AgHg2InS2Se2 (P1, no. 1)
functional: MS1
remark: doubtful: it includes the strain energy of another functional's geometry
E_form: -0.3 eV per atom

SrHgGeSe4 (Ama2)
functional: DFT-LDA
remark: doubtful: it includes the strain energy of another functional's geometry
E_form: -0.8 eV per atom

GeSSe (P63mc)
functional: rev-vdW-DF2
E_form: -0.2 eV per atom

Al2Co2FePtTi2 (P-4m2, no. 115)
functional: DFT (r2SCAN)
remark: doubtful
E_form: -0.7 eV per atom

ordered Sn0.1Ge0.3Si0.6 (I-4m2, no. 119)
functional: DFT (PBEsol)
E_form: 0.1 eV per atom

CSbZr6 (R-3, no. 148)
functional: DFT (r2SCAN)
E_form: -0.5 eV per atom

Dy2FeRu3Si4 (C222)
functional: DFT (PBEsol)
E_form: -0.9 eV per atom

AlGaIr2Zr2 (P-6m2, no. 187)
functional: hybrid DFT (HSE06)
remark: doubtful: it includes the strain energy of another functional's geometry
E_form: -0.9 eV per atom

CoCuSb3 (P6_3mc, no. 186)
functional: MACE-MPA-0 (machine-learned potential)
E_form: 0.0 eV per atom

Ru6Rh4CuNi (P3m1)
functional: hybrid DFT (HSE06)
remark: doubtful: it includes the strain energy of another functional's geometry
E_form: 0.1 eV per atom

AlFeIrNi (Pmmm, no. 47)
functional: DFT (PBEsol)
E_form: -0.4 eV per atom

AlLu2Si2 (Immm, no. 71)
functional: PET-OMat-S (machine-learned potential)
E_form: -0.7 eV per atom

Mn2Ni3Pt3 (P1, no. 1)
functional: DFT (PBEsol)
E_form: -0.1 eV per atom

Al6NiRh3 (Amm2, no. 38)
functional: DFT-LDA
remark: doubtful: it includes the strain energy of another functional's geometry
E_form: -0.8 eV per atom

UNi2Ge2 (I4/mmm)
functional: hybrid DFT (HSE06)
E_form: -0.7 eV per atom

MgPb2ZnTe4 (R3m)
functional: DFT (PBEsol)
E_form: -0.3 eV per atom

Al2In4Y3 (C2/m, no. 12)
functional: optPBE-vdW
E_form: -0.4 eV per atom

BiPSb2Sc4 (P-3m1, no. 164)
functional: hybrid DFT (HSE06)
E_form: -1.2 eV per atom

AsGa4NP2 (Pmm2, no. 25)
functional: DFT (r2SCAN)
E_form: -0.4 eV per atom

HfMgMn2O6 (R3, no. 146)
functional: DFT (PBEsol)
E_form: -2.5 eV per atom

HfNi4Si4V (Cmmm, no. 65)
functional: DFT (PBEsol)
E_form: -0.6 eV per atom

Zr2InN (R3m)
functional: DFT (PBEsol)
E_form: -1.2 eV per atom

Al3Au5 (Cmmm, no. 65)
functional: DFT (PBEsol)
E_form: -0.3 eV per atom

Al3Ca2MgNi4 (P-4m2, no. 115)
functional: hybrid DFT (HSE06)
remark: doubtful: it includes the strain energy of another functional's geometry
E_form: -0.4 eV per atom

TiCo2Ge (Pm-3m)
functional: SOGGA
remark: doubtful: it includes the strain energy of another functional's geometry
E_form: -0.4 eV per atom
experimental value: TiCo2Ge (Fm-3m): formation enthalpy = -237 kJ/mol (give or take 0.039, at 298 K, by direct synthesis calorimetry)

InIr2O7Y (Imma, no. 74)
functional: SevenNet-l3i5 (machine-learned potential)
E_form: -1.6 eV per atom

Be3Mg3Se5Te (P3m1, no. 156)
functional: TM
E_form: -0.9 eV per atom

AlFeGa4 (I4/mcm, no. 140)
functional: DFT (r2SCAN)
remark: doubtful: it includes the strain energy of another functional's geometry
E_form: 0.0 eV per atom

Cu2RhSc4Sn (R-3m, no. 166)
functional: DFT (r2SCAN)
E_form: -0.6 eV per atom

F6HfNb (Fm-3m, no. 225)
functional: RPA@r2SCAN
remark: doubtful: a missing or small moment may come from starting with too little spin, or none
E_form: -3.1 eV per atom

F6PbV (R-3m, no. 166)
functional: hybrid DFT (HSE06)
E_form: -2.9 eV per atom

Ni2GaSnAl (P2/m)
functional: DFT-LDA
remark: doubtful: it includes the strain energy of another functional's geometry
E_form: -0.4 eV per atom